Calculated properties

In4AlAs3Sb2 (space group Imm2); MACE-MPA-0 (machine-learned potential); lowest zone-center optical phonon frequency (negative if imaginary) 37.45 cm-1
Cs2MgSi (space group Cmcm); MACE-MPA-0 (machine-learned potential); lowest zone-center optical phonon frequency (negative if imaginary) 35.10 cm-1
SrGaSiH (space group P3m1), (10-10) plane strained biaxially by +2.4%; r2SCAN; lowest zone-center optical phonon frequency (negative if imaginary) 117.5 cm-1
Al4N3P (space group Amm2); PBEsol; lowest zone-center optical phonon frequency (negative if imaginary) 145.2 cm-1
LiAu4 (space group Immm); PBEsol; lowest zone-center optical phonon frequency (negative if imaginary) 34.88 cm-1
ScHf3Co8 (space group R3m); MACE-MPA-0 (machine-learned potential); lowest zone-center optical phonon frequency (negative if imaginary) 65.19 cm-1
InTaNi2 (space group P4/mmm); AM05; lowest zone-center optical phonon frequency (negative if imaginary) 96.36 cm-1
tausonite (strontium titanate), (111) plane strained biaxially by +1.2%; PBEsol; lowest zone-center optical phonon frequency (negative if imaginary) -121.8 cm-1; mean high-frequency relative permittivity 6.343; n_avg (long-wavelength limit, mean over directions) 2.519; birefringence (ne − no) -0.013; vs experiment: unstrained SrTiO3 (cubic perovskite, Pm-3m): electronic permittivity = 5.1 (single crystal, ellipsometry); unstrained SrTiO3 (cubic, Pm-3m): refractive index = 2.41 (mean index); unstrained SrTiO3 (phase not stated): size of the birefringence = 0.001 (single crystal, 99% 18O-substituted, ferroelectric, approximate low-temperature maximum, zero field, rotating analyzer)
TaSiNi12Ga2 (space group I4/mmm); MACE-MPA-0 (machine-learned potential); lowest zone-center optical phonon frequency (negative if imaginary) 109.9 cm-1
PdRuF6 (space group P312); MACE-MPA-0 (machine-learned potential); lowest zone-center optical phonon frequency (negative if imaginary) 101.5 cm-1
Au2ZnGa3 (space group Pn-3m); PBEsol; lowest zone-center optical phonon frequency (negative if imaginary) 47.45 cm-1
CoPdFe (space group Imm2); EAM (force field); lowest zone-center optical phonon frequency (negative if imaginary) 135.5 cm-1
LaAlAs2O6 (space group R-3); MACE-MPA-0 (machine-learned potential); lowest zone-center optical phonon frequency (negative if imaginary) -66.86 cm-1
4H-zinc sulfide, relaxed from P63mc; PBEsol; lowest zone-center optical phonon frequency (negative if imaginary) 55.42 cm-1; mean high-frequency relative permittivity 6.061; n_avg (long-wavelength limit, mean over directions) 2.462; birefringence (ne − no) 0.012; vs experiment: ZnS (F-43m): refractive index = 2.37 (at 589 nm); ZnS (phase not stated): electronic permittivity = 5.13 (single crystal, square of refractive index extrapolated to long wavelength, prism refraction); ZnS (wurtzite, P63mc): size of the birefringence = 0.004 (single crystal, at 1400 nm)
Sr4CaCd (space group P4/mmm); PET-OMAD-S (machine-learned potential); lowest zone-center optical phonon frequency (negative if imaginary) 38.37 cm-1
BaAuP (space group I-4m2); r2SCAN; lowest zone-center optical phonon frequency (negative if imaginary) 43.92 cm-1
Ni5Cu3In4 (space group P3m1); PET-OMat-S (machine-learned potential); lowest zone-center optical phonon frequency (negative if imaginary) 27.09 cm-1
Np (neptunium) (space group P4/nmm), (001) plane strained biaxially by +3.6%; r2SCAN; lowest zone-center optical phonon frequency (negative if imaginary) 50.67 cm-1
Li6UO6 (hexalithium uranate) (space group R-3m), (0001)-plane biaxial strain: +3%, cell clamped out of plane; r2SCAN+D4; lowest zone-center optical phonon frequency (negative if imaginary) 84.44 cm-1; mean high-frequency relative permittivity 3.014; n_avg (long-wavelength limit, mean over directions) 1.736; birefringence (ne − no) -0.076
In2GaSbN4 (space group Amm2); PET-OMat-S (machine-learned potential); lowest zone-center optical phonon frequency (negative if imaginary) 54.44 cm-1
CuAlSiO4 (space group I-4); r2SCAN; lowest zone-center optical phonon frequency (negative if imaginary) 42.54 cm-1
Ga2BiO5 (space group C2/c); MACE-MPA-0 (machine-learned potential); lowest zone-center optical phonon frequency (negative if imaginary) -114.9 cm-1
Fe5Pt4Ni (space group P4/mmm); PET-OMat-S (machine-learned potential); lowest zone-center optical phonon frequency (negative if imaginary) 51.77 cm-1
BeZn3Te3S (space group R3m); PBEsol; lowest zone-center optical phonon frequency (negative if imaginary) 60.31 cm-1